First-principles data

| compound | space group | case | experiment | functional | remark | highest zone-center phonon frequency [cm⁻¹] |
|---|---|---|---|---|---|---|
| ordered Cd0.25Zn0.75O | P3m1 | - | - | MACE-MPA-0 (machine-learned potential) | without LO-TO splitting | 543 |
| ordered GeS0.5Se0.5 | R-3m | - | - | PBE | without LO-TO splitting | 191 |
| Au3AgO2 | R-3m | - | - | r²SCAN+rVV10 | without LO-TO splitting | 576 |
| NiMo2 | I4/mmm | - | - | PBEsol | without LO-TO splitting | 217 |
| YAgCs2Br6 | Fm-3m | - | - | PBEsol | without LO-TO splitting | 195 |
| Ta4FeTe4Se4 | F-43m | - | - | MACE-MPA-0 (machine-learned potential) | not the ground state; without LO-TO splitting | 225 |
| lithium cesium tungstate | F-43m | - | - | r2SCAN | without LO-TO splitting | 993 |
| Ca3SiSe | Imma | biaxially strained by -1% in the (001) plane | - | PBEsol | without LO-TO splitting | 291 |
| PbSiGe2 | P-4m2 | - | - | r2SCAN | without LO-TO splitting | 360 |
| Sn2ZrHfS8 | P3m1 | - | - | PET-OMAD-S+D3(BJ) (machine-learned potential) | without LO-TO splitting | 360 |
| Al2Ga3P2Sb3 | R3m | - | - | PET-OMAD-S (machine-learned potential) | without LO-TO splitting | 413 |
| NaSb | Fd-3m | - | - | PET-OMat-S (machine-learned potential) | without LO-TO splitting | 144 |
| Bi4NO4Cl | C2/m | - | - | SevenNet-0 (machine-learned potential) | without LO-TO splitting | 480 |
| ZrTiN2 | P4/mmm | +1% uniaxial strain along [001] | - | PET-OMat-S (machine-learned potential) | without LO-TO splitting | 539 |
| tungsten mononitride | P6_3mc | - | - | PET-MAD-S 1.6 (machine-learned potential) | without LO-TO splitting | 707 |
| elemental phosphorus | - | ultrathin sheet, uniaxial strain εxx = +1.6%, x ∥ shortest lattice vector | - | PET-OMat-S (machine-learned potential) | without LO-TO splitting | 450 |
| Hf3Ti5N8 | P2/m | - | - | PET-OMat-S (machine-learned potential) | without LO-TO splitting | 590 |
| niobium monophosphide | I4_1md | - | highest zone-centre phonon = 391 cm⁻¹ (single crystal, Raman at room temperature) | PET-OMat-S (machine-learned potential) | without LO-TO splitting | 367 |
| lanthanum hexaboride | Pm-3m | at 5 GPa | LaB6 (Pm-3m) at ambient pressure: highest zone-centre phonon = 1262 cm⁻¹ (single crystal, A1g mode, highest of the Raman-active modes, Raman scattering) | PBEsol | without LO-TO splitting | 1341 |
| Ti2PbSrO6 | Pmm2 | shear strain of +4.5% between the [001] and [100] directions | - | PBEsol | without LO-TO splitting | 716 |
| nickel monosilicide | Pmmn | - | NiSi (Pnma): highest zone-centre phonon = 398 cm⁻¹ (film, Raman scattering at room temperature) | rev-vdW-DF2 | doubtful: it relaxed to a cell whose proportions differ from the given one's by over 8%; without LO-TO splitting | 405 |
| Cu2NiO3 | P42/mmc | - | - | PET-MAD-S 1.6 (machine-learned potential) | without LO-TO splitting | 635 |
| MoRhCo2 | P3m1 | - | - | SevenNet-0 (machine-learned potential) | without LO-TO splitting | 247 |
| B4PAs2Sb | R3m | - | - | PET-MAD-S 1.6 (machine-learned potential) | without LO-TO splitting | 746 |
| SiMoN2 | P3m1 | - | - | PET-OMat-S (machine-learned potential) | without LO-TO splitting | 948 |
| CuAu-ordered In0.5Ga0.5Sb | - | - | - | vdW-DF2 | without LO-TO splitting | 166 |
| SnCuCeH | P-3m1 | - | - | PBE | without LO-TO splitting | 1191 |
| ordered Al0.5In0.5 | P4/mmm | - | - | LDA | without LO-TO splitting | 212 |
| CdB4Ga | Pmmm | - | - | PET-MAD-S 1.6 (machine-learned potential) | without LO-TO splitting | 767 |
| MoTiN2 | P-6m2 | - | - | PBEsol | without LO-TO splitting | 604 |
| VWN2 | Pmm2 | - | - | PBEsol | without LO-TO splitting | 651 |
| VNb4N5 | I4/mmm | - | - | MACE-MPA-0 (machine-learned potential) | without LO-TO splitting | 498 |